{"formula": "SnSi2GeO8", "sg": "P1", "xc": "WC", "theoretical band gap [eV]": 3.29}
{"formula": "1T-PtSe2", "xc": "PBE+D3(BJ)", "density of states within about 0.2 eV of the Fermi level [states/eV per atom]": 0.239, "mean Fermi velocity [10⁵ m/s]": 4.747}
{"formula": "In5P3Sb2", "sg": "I-4m2", "xc": "DFT-r2SCAN", "remark": "doubtful: it includes the strain energy of another functional's geometry", "formation energy [eV/atom]": -0.27}
{"formula": "SnGe", "sg": "No. 186", "case": "(11-20) face, 4.3 Å film with H-terminated surfaces", "xc": "DFT-PBEsol", "electron affinity [eV]": 2.96}
{"formula": "Hg2GeO4", "sg": "No. 70", "case": "neutral interstitial oxygen (O_i), relative to the pure elements, supercell of 28 atoms", "xc": "DFT (LDA)", "remark": "doubtful: it includes the strain energy of another functional's geometry", "formation energy [eV]": 0.87}
{"formula": "hcp Ag", "case": "(0001) face, 14.4 Å thin film", "xc": "PW91", "work function [eV]": 4.38, "observed": "Ag (Fm-3m): work function = 4.26 eV (pure bulk)"}
{"formula": "NbWSe3Te", "sg": "P3m1", "case": "Bi substituting for Te, 25% Bi", "xc": "DFT-PBE", "density of states within about 0.4 eV of the Fermi level [states/eV per atom]": 0.390}
{"formula": "Ti2TaNiPd2Ge3", "sg": "No. 38", "xc": "DFT-PBEsol", "volume [Å³/atom]": 14.8}
{"formula": "Ge2Si3", "sg": "No. 160", "case": "boron replacing silicon (B_Si) (site 5 of 6), B doping level: 5.56%", "xc": "GFN1-xTB (tight binding)", "theoretical widest gap near the Fermi level [eV]": 0.307, "theoretical gap between filled and empty levels [eV]": 0.000}
{"formula": "TiMoGeSi3", "sg": "No. 5", "case": "(100) face, 4.1 Å thin film", "xc": "DFT-PBEsol", "theoretical band gap [eV]": 0.00}
{"formula": "CsCl", "case": "(001) film, about 14 Å thick, with Tl for the outermost Cs", "xc": "DFT-PBEsol", "electron affinity [eV]": 2.78}
{"formula": "Ga3As2Sb", "sg": "No. 44", "case": "(010) face, 12.5 Å thin film", "xc": "HSE06+D3(BJ)", "ionization potential [eV]": 4.96}
{"formula": "epsilon-Au3In", "case": "(100) face, 4.7 Å thin film", "xc": "DFT-PBEsol", "work function [eV]": 4.75}
{"formula": "LaYO3", "sg": "No. 12", "case": "(001) face, 11.4 Å thin film", "xc": "DFT-HSE06", "electron affinity [eV]": 1.13}
{"formula": "TiSiO4", "sg": "No. 65", "xc": "DFT-PBE", "electron effective mass [m_e]": 0.83}
{"formula": "3R-AgAlO2", "case": "neutral oxygen monovacancy (V_O), 28-atom supercell", "xc": "TPSS", "theoretical widest gap near the Fermi level [eV]": 0.965, "theoretical gap between filled and empty levels [eV]": 0.965, "observed": "undoped AgAlO2 (3-layer polytype, R-3m): band gap = 3.2 eV (powder, diffuse reflectance)"}
{"formula": "CoRhAg2Cu4", "sg": "No. 129", "xc": "PET-OMat-S (machine-learned potential)", "volume [Å³/atom]": 13.6}
{"formula": "wurtzite MgS", "case": "neutral interstitial magnesium (Mg_i), S-rich chemical potentials, 36 atoms per supercell, biaxial ε_∥ = +1.6% in (0001)", "xc": "MACE-MPA-0 (machine-learned potential)", "formation energy [eV]": 4.51}
{"formula": "PtPdSi2", "sg": "No. 26", "case": "(010) face, 6.1 Å thin film", "xc": "vdW-DF-cx", "work function [eV]": 4.92}
{"formula": "InAl2GaSe6", "sg": "No. 8", "xc": "HSE06@PBE", "theoretical smallest direct gap [eV]": 1.214}
{"formula": "zinc-blende GaP", "case": "antimony replacing phosphorus (Sb_P), 1 in every 16 substituted", "xc": "HSE06@PBE", "theoretical widest gap near the Fermi level [eV]": 1.977, "theoretical gap between filled and empty levels [eV]": 1.977, "observed": "undoped GaP (zincblende, F-43m): band gap = 2.25 eV (indirect)"}
{"formula": "MoRu2Ir2Al4", "sg": "No. 156", "xc": "DFT (LDA)", "density of states within about 0.4 eV of the Fermi level [states/eV per atom]": 0.736}
{"formula": "Cd4STe3", "sg": "Pmm2", "xc": "DFT (LDA)", "formation energy [eV/atom]": -0.42}
{"formula": "Al2MnCu", "sg": "No. 123", "case": "(110) face, 4.0 Å thin film", "xc": "DFT-PBE", "density of states within about 0.2 eV of the Fermi level [states/eV per atom]": 0.517, "spin polarisation near the Fermi level [%]": -44.72, "largest spin moment on one atom [μB]": 3.211}
{"formula": "Pb5S4Se", "sg": "No. 12", "xc": "PW91", "remark": "doubtful", "hole mass (harmonic mean over directions) [m_e]": 0.131}
{"formula": "BP", "sg": "No. 166", "xc": "r2SCAN+D3(BJ)-ATM", "volume [Å³/atom]": 11.6, "observed": "BP (F-43m): volume = 11.77 Å³/atom (diffraction)"}
{"formula": "Pt3TeSSe4", "sg": "No. 8", "case": "iodine replacing selenium (I_Se) (site 1 of 4), 1 in every 12 substituted", "xc": "r2SCAN+rVV10", "density of states within about 0.4 eV of the Fermi level [states/eV per atom]": 0.279}
{"formula": "In2GaAl2P5", "sg": "No. 8", "case": "neutral aluminum monovacancy (V_Al) (site 2 of 2), relative to the pure elements, supercell of 30 atoms", "xc": "MACE-MPA-0 (machine-learned potential)", "formation energy [eV]": 3.70}
{"formula": "2H-WTe2", "case": "two-dimensional structure, 3-layer", "xc": "r2SCAN+rVV10", "mean distance to the nearest neighbour [Å]": 2.722, "height between the outermost atoms [Å]": 17.83, "mean spacing of the layers [Å]": 7.115}
{"formula": "theta-Al2O3", "case": "(001) face, 16.3 Å thin film", "xc": "DFT-PBEsol", "electron affinity [eV]": 3.71, "observed": "Al2O3 (phase not stated): electron affinity = 1.35 eV"}
{"formula": "InScZnO4", "sg": "R3m", "xc": "PET-MAD-S 1.6 (machine-learned potential)", "volume [Å³/atom]": 12.6}
{"formula": "PdPt2SeS5", "case": "two-dimensional structure", "xc": "DFT-PBEsol", "remark": "doubtful", "electron affinity [eV]": 4.86}